{"compound": "NaYTe₄", "space_group": "P4/nbm, no. 125", "method": "r2SCAN", "shear modulus [GPa]": 18, "Young's modulus [GPa]": 45}
{"compound": "Y₂ScRu (111)", "space_group": "Pnma, no. 62", "method": "r2SCAN", "work function [eV]": 2.88}
{"compound": "HfTaRe", "space_group": "Imma", "system": "(121) surface", "method": "r2SCAN", "work function [eV]": 4.12}
{"compound": "Ba6Nb5S17", "space_group": "P1", "method": "r2SCAN", "largest atomic moment [μB]": 0.20, "magnetisation [T]": 0.00, "lead of parallel spins over the best other order [meV per magnetic atom]": -6}
{"compound": "Zn₃Al₂Se₆", "space_group": "C2, no. 5", "method": "r2SCAN+rVV10", "bulk modulus [GPa]": 52}
{"compound": "YRuO₄", "space_group": "Pc, no. 7", "method": "r2SCAN", "formation energy [eV per atom]": -2.24}
{"compound": "Mg₄GeSi", "space_group": "R3̄m, no. 166", "method": "r2SCAN+rVV10", "net magnetic moment [μB per atom]": 0.00}
{"compound": "Y₃Zr₅N₈", "space_group": "R3̄m, no. 166", "method": "r2SCAN", "calculated band gap [eV]": 0.00}
{"compound": "Hf₄BN₃", "space_group": "Pm3̄m, no. 221", "system": "P as a dilute alloying solute", "method": "r2SCAN", "heat of solution of P [eV]": -0.61, "heat of solution of P at saturation [eV]": 2.18, "change of volume by one atom of P [Å³]": 12.5}
{"compound": "Rb₃SbSe₃ (100)", "space_group": "P2₁3, no. 198", "method": "band alignment in G0W0 (on r2SCAN's bands)", "remark": "about 0.7 eV more on a face of like energy", "ionisation energy by G0W0 [eV]": 5.30, "electron affinity by G0W0 [eV]": 1.22, "margin for making oxygen at pH 7 by G0W0 [eV]": 0.04, "limiting margin for splitting neutral water by G0W0 at the most stable face [eV]": 0.04}
{"compound": "Hf₄C₃N", "space_group": "R3̄m, no. 166", "method": "r2SCAN", "volume [Å³ per atom]": 12.3}
{"compound": "Ba₂CoO₄", "space_group": "P2₁/c, no. 14", "expt.": "volume = 16.64 Å³/atom (293 K, diffraction)", "method": "r2SCAN+U", "volume [Å³ per atom]": 17.0}
{"compound": "Sc₅MgCo₄ (001)", "space_group": "P4/mmm, no. 123", "method": "r2SCAN", "remark": "on the Sc side of (001), next to Sc", "barrier to splitting gaseous CH4 in r2SCAN [eV]": 0.74, "transition-state energy for splitting CH4 in r2SCAN [eV]": 0.74}
{"compound": "HfMnSi", "space_group": "Pnma", "system": "(210) surface", "method": "r2SCAN", "work function [eV]": 4.43}
{"compound": "CaPdIn2", "space_group": "Cmcm", "system": "(112) surface", "method": "r2SCAN", "surface energy [J/m²]": 0.88}
{"compound": "keatite silicon(IV) oxide", "expt.": "SiO2 (amorphous, fused silica): band gap = 9.0 eV (298 K)", "method": "HSE06", "calculated band gap [eV]": 7.60}